Calculated properties

## BaSeO3 [P21/m], on the lattice of SrSeO3
GGA-PBE results
calculated direct band gap: 3.606 eV

## F6InScTl2 [Fm-3m]
r²SCAN results
calculated band gap: 1.94 eV

## NbP (niobium phosphide) [I41md], biaxial ε_∥ = -1%, (001) plane
GGA-PBEsol results
strain perpendicular to the (001) plane: 1.038 %

## CeVO4 [I41/amd]
HSE results
magnetization M: 0.17 μB/atom

## Al2SSe [P-6m2], P-6m2 configuration, 0% heteroatomic pairs
r2SCAN+D4 results
remark: doubtful: it includes the strain energy of another functional's geometry
ΔE_f: -0.93 eV atom⁻¹

## SnO2 (tin dioxide) [R32]
HSE results
calculated band gap: 3.72 eV
measured: SnO2 (P42/mnm): band gap = 3.5 eV (approximate)

## Ru4Ge3Si [R3], -2.25% biaxial strain in the (0001) plane
GW (G₀W₀@PBE) results
remark: doubtful
calculated direct band gap: 0.354 eV

## AlGaN2 [P4/mmm]
r²SCAN results
average volume per atom: 8.8 A^3/atom

## HfO8Zr3 [P1], -3% uniaxial strain parallel to [001]
HSE06@PBE results
calculated direct band gap: 5.725 eV

## O6RuSr2Ti [P4/mmm]
GGA-PBEsol results
magnetization M: 0.05 μB/atom

## Co8TiW3 [P-4m2], same cell size and shape as TiNb3Co8
GGA-PBEsol results
remark: doubtful
magnetization M: 0.26 μB/atom

## AsCd2H [P4/mmm]
PW91 results
average volume per atom: 18.9 A^3/atom

## HfPtS4 [P2/m], biaxial ε_∥ = +1.5%, (100) plane
PBE+D3(BJ) results
unit-cell edge length a: 5.547 Å
length of lattice vector b: 3.650 Å
c: 5.971 Å
density ρ: 6.898 g/cm^3
⟨d_NN⟩: 2.452 Å
minimum first-shell coordination distance d_min of Pt: 2.427 Å

## C15 HfNi2 [Fd-3m]
optB88-vdW results
electronic DOS g(E_F): 0.635 states/eV per atom

## ScAlO3 (scandium aluminate) [R32], biaxial ε_∥ = +2%, (0001) plane
rigid-ion Morse (force field) results
total energy per atom referenced to zero strain: 10.78 meV/atom
mean biaxial stress (tension positive): 8.375 GPa

## Rb3BrI2 [P4/mmm]
GGA-PBEsol results
electron effective mass: 0.29 m_0

## K2Te [P63/mmc]
HSE06@PBE results
calculated direct band gap: 2.553 eV

## Pb4SSeTe2 [Pmm2], +1.6% biaxial strain in (010), no Poisson relaxation
GGA-PBEsol results
remark: doubtful: the gap is so narrow that the bands may be inverted
electron effective mass: 0.13 m_0

## Ba2InO6V [P4/mmm]
PET-OMAD-S (machine-learned potential) results
C44: 72.68 GPa

## In2O3 (indium oxide) [C2/m]
CHGNet 0.3.0 (machine-learned potential) results
average volume per atom: 13.8 A^3/atom
measured: In2O3 (R-3c): volume = 12.61 Å³/atom (diffraction)

## Ga3In2N5 [R3m]
GFN1-xTB (tight binding) results
lowest Γ-point phonon frequency excluding acoustic modes (imaginary reported as negative): 48.48 cm-1

## Si2Sn [Cm]
GGA-PBEsol results
avg. NN distance at the Sn site (4 neighbors): 2.590 Å

## Mg4S2SeTe [P3m1]
GGA-PBEsol results
directional harmonic mean hole mass ⟨1/m_h*⟩⁻¹: 0.470 m_0

## Mg7SSeTe5 [Cm]
PET-MAD-S 1.6 (machine-learned potential) results
ΔE_f: -1.20 eV atom⁻¹